DFT results

Compound  Space group  System  experimental value  Functional  Remark  Result
AlB2-type CrB2  P6/mmm, No. 191  +1.5% shear strain between [1-100] and [11-20]  -  DFT-r2SCAN  without LO-TO splitting  maximum zone-center phonon frequency (no LO-TO splitting) 896 cm^-1
Ca4PCl5  C2/m  +2% uniaxial strain along [100]  -  DFT-PBEsol  -  lowest zone-center optical phonon frequency (negative if imaginary) 55.84 cm^-1; mean high-frequency relative permittivity 3.621; orientationally averaged refractive index in the long-wavelength limit 1.903
CaCuPtSi2  I-4m2  +1.2% biaxial strain in the (001) plane  -  r2SCAN+SOC  -  electronic DOS in a window of about ±0.2 eV centered on the Fermi energy 0.411 states/eV per atom; strain energy 2.453 meV per atom; average of the two in-plane principal stresses (tension taken as positive) 1.961 GPa
TiTaCu2  Fm-3m  -  -  DFT-PBEsol  without LO-TO splitting  maximum zone-center phonon frequency (no LO-TO splitting) 237 cm^-1
MgCdZnTe2Se  C2, No. 5  -  -  DFT-HSE06  -  computed VBM–CBM gap 2.09 eV
MgZnO2  C2/m, No. 12  at 10 GPa  -  DFT-PBEsol  without LO-TO splitting  maximum zone-center phonon frequency (no LO-TO splitting) 570 cm^-1
KNa2As  R3m, No. 160  on the lattice of KNa2P  -  DFT-HSE06  -  computed VBM–CBM gap 0.45 eV
Hf2OSe  P63/mmc  -  -  DFT-HSE06  -  computed VBM–CBM gap 0.00 eV
PtAg5  Cmmm, No. 65  -  -  EAM (force field)  -  lowest zone-center optical phonon frequency (negative if imaginary) 86.75 cm^-1
La3Y3InGa2Ge3  C2  +1.5% biaxial strain in the (001) plane  -  HISS  -  computed VBM–CBM gap 0.00 eV
Sn5S2Se2Te  R3m, No. 160  on the lattice of Ge5S2Se2Te  -  DFT-r2SCAN  -  lowest zone-center optical phonon frequency (negative if imaginary) 46.56 cm^-1
Ba2IrZnN  P4/mmm  +2% uniaxial strain along [110], other dimensions held  -  HISS  -  lowest zone-center optical phonon frequency (negative if imaginary) 32.84 cm^-1
PdPt3Te4  C2/m, No. 12  -  -  DFT-PBEsol  -  Pd–neighbour distance averaged over the 8 closest atoms 2.799 angstrom; Pt–neighbour distance averaged over the 8 closest atoms 2.793 angstrom
Y6Zn3AlGa2  Immm, No. 71  +3.6% uniaxial strain along [001]  -  PET-OMat-S (machine-learned potential)  without LO-TO splitting  maximum zone-center phonon frequency (no LO-TO splitting) 254 cm^-1
La2Ni3Ge  P-6m2, No. 187  -  -  DFT-r2SCAN  -  unit-cell edge length a 4.116 angstrom; c-axis length 8.217 angstrom; theoretical density 7.253 g/cm^3; mean nearest-neighbor separation 2.620 angstrom; shortest La–neighbor distance in the first coordination shell 3.107 angstrom; longest La bond length in the first coordination shell 3.176 angstrom
TaMo5  Cmmm, No. 65  -  -  DFT-PBEsol  without LO-TO splitting  maximum zone-center phonon frequency (no LO-TO splitting) 271 cm^-1
CaRhNiSi2  I-4m2, No. 119  -  -  SevenNet-l3i5 (machine-learned potential)  -  volume per atom 16.2 A^3/atom
Y2ErAuZn2  P-3m1, No. 164  -  -  PBEsol+SOC  -  net spin moment 0.38 μ_B/atom
La2AgAu  Amm2, No. 38  -  -  DFT-r2SCAN  -  volume per atom 28.2 A^3/atom
TaNi  P4/mmm, No. 123  on the lattice of TaPd  -  DFT-r2SCAN  -  Drude ħω_p (c-axis component) 5.432 eV; ρ0λ averaged over transport directions 7.520 10⁻¹⁶ Ω m²; in-plane ρ0 × λ (⊥ c) 6.920 10⁻¹⁶ Ω m²; ρ0 × λ (∥ c) 9.099 10⁻¹⁶ Ω m²
BaSb2Te4  R-3m, No. 166  -  -  MGGAC  -  average electron effective mass 0.23 mₑ
FeCu4S4  I-42m, No. 121  +3% uniaxial strain along [001], other dimensions held  -  DFT-PBEsol  without LO-TO splitting  maximum zone-center phonon frequency (no LO-TO splitting) 354 cm^-1
ScSi2  Cmcm, No. 63  -  ScSi2 (P6/mmm): volume 14.97 Å³/atom (diffraction)  r2SCAN+D3(BJ)  -  volume per atom 16.4 A^3/atom
1T-PdSe2  -  +0.75% shear strain between [0001] and [1-100]  -  PET-OMat-S (machine-learned potential)  -  strain energy -0.003 meV per atom; shearing stress (τ) 0.007 GPa
K2MgHfTe4  I-42m, No. 121  -  -  WC  -  formation energy per atom -0.88 eV/atom
Rb2InScS4  P2/m  -  -  SCAN  doubtful: it includes the strain energy of another functional's geometry  formation energy per atom -1.53 eV/atom
Sr3Be3Sb2AsH3  R3, No. 146  -  -  evGW0@PBEsol  -  computed VBM–CBM gap 2.26 eV
LaLuY2O6  Pm, No. 6  -  -  DFT-PBEsol  -  computed VBM–CBM gap 3.94 eV
NaCuS  P63/mmc, No. 194  -  -  WC  -  formation energy per atom -0.70 eV/atom
LuWN3  R3c, No. 161  -  -  MVS  -  computed lowest direct band-gap energy E_dir 2.213 eV
ZnMoN2  P63mc, No. 186  +3% biaxial strain in the (10-10) plane  -  DFT (LDA)  -  electronic DOS in a window of about ±0.2 eV centered on the Fermi energy 0.047 states/eV per atom
CdI2-type SiS2  P-3m1, No. 164  +1.5% uniaxial strain along [11-20]  -  r2SCAN+D3(BJ)  -  lowest zone-center optical phonon frequency (negative if imaginary) 237.9 cm^-1